Simulation summary

With DFT-HSE06, we obtain for the scandium indium nitride ScInN2 [P4/mmm, no. 123] (+3.6% strain along [110], no Poisson relaxation) a calculated smallest direct gap of 1.479 eV.
With WC, we obtain for zincblende CdO (biaxially strained by +1.5% in the (001) plane) (remark: without LO-TO splitting) a highest zone-center phonon frequency of 342 cm⁻¹. Experiment gives unstrained CdO (rocksalt, Fm-3m) a highest zone-centre phonon of 262 cm⁻¹ (infrared measurements).
Calculations on the scandium chromium iron oxide Sc2Cr2Fe2O9 [Pbam, no. 55] with PBE+U yield a lattice constant a of 6.498 Å, a lattice constant b of 8.362 Å and a lattice constant c of 6.560 Å.
With DFT-PBE, we obtain for the Ta-Ni compound TaNi2 [I4/mmm, no. 139] (under 6 GPa) a change in volume of -2.601 %.
With PET-OMat-S (machine-learned potential), we obtain for In8N5As3 [Pm] a formation energy of 0.08 eV per atom.
Calculations on the Ir-Rh-Al compound IrRhAl6 [P-6m2, no. 187] with vdW-DF2 (remark: doubtful: it includes the strain energy of another functional's geometry) yield a formation energy of -0.50 eV per atom.
With PET-MAD-S 1.6+D3(BJ) (machine-learned potential), we obtain for a freestanding sheet of WSTe (strained +1% along both in-plane axes) an energy relative to the unstrained cell of 2.937 meV/atom and a mean in-plane stress, positive in tension of 1.407 N/m.
Calculations on the manganese cobalt boride MnCoB2 [Pmn2_1, no. 31] (uniaxial [100] strain of +1%) with DFT-PBEsol yield a lattice constant a of 3.040 Å, a lattice constant b of 5.197 Å, a lattice constant c of 3.967 Å, a density of 7.181 g/cm³, a mean distance to the nearest neighbour of 1.962 Å and a shortest distance from Co to its first shell of neighbours of 2.074 Å.
Calculations on the mercury bromide HgBr2 [P4_2/nmc, no. 137] (-3% biaxial (001) strain at constant perpendicular cell length) with rev-vdW-DF2 yield an energy relative to the unstrained cell of 8.151 meV/atom and a mean in-plane stress, positive in tension of -1.315 GPa.
Calculations on GeSi2 [P-3m1, no. 164] with DFT-PBE yield a lattice constant a of 3.926 Å, a lattice constant c of 9.613 Å, a density of 3.333 g/cm³ and a mean distance to the nearest neighbour of 2.386 Å.
With DFT-PBE, we obtain for the hafnium zirconium selenide HfZrSe4 [I-4m2, no. 119] (remark: without LO-TO splitting) a highest zone-center phonon frequency of 199 cm⁻¹.
With DFT-PBE, we obtain for PbTiO3 [Amm2] a formation energy of -2.30 eV per atom. When PbTiO3 (macedonite, P4mm) is measured, the formation enthalpy is -1198.7 kJ/mol (298.15 K).
With DFT-PBEsol, we obtain for a freestanding sheet of NbSeTe a mean distance to the nearest neighbour of 2.639 Å, a height between the outermost atoms of 3.883 Å, a lattice constant a of 3.457 Å, a lattice constant b of 6.114 Å and a mean distance from the Nb site to its 6 nearest neighbours of 2.687 Å.
Calculations on the sodium silver lithium sulfide NaAg3Li4S4 [P-43m, no. 215] with HSEsol yield a calculated band gap of 2.02 eV.
With DFT-PBEsol, we obtain for SiGe [P2_1/m, no. 11] (biaxially strained by +2% in the (001) plane) a volume of 22.0 Å³ per atom.
Calculations on Cu with DFT-PBEsol (remark: doubtful) yield a longitudinal speed of sound in a polycrystal of 5.256 km/s, a transverse speed of sound in a polycrystal of 2.576 km/s and an elastic Debye temperature of 384.6 K. In the lab, it shows a longitudinal speed of sound of 4600 m/s (293 K), a transverse speed of sound of 2310 m/s (fcc, polycrystal) and a Debye temperature of 315 K (fcc, 298 K).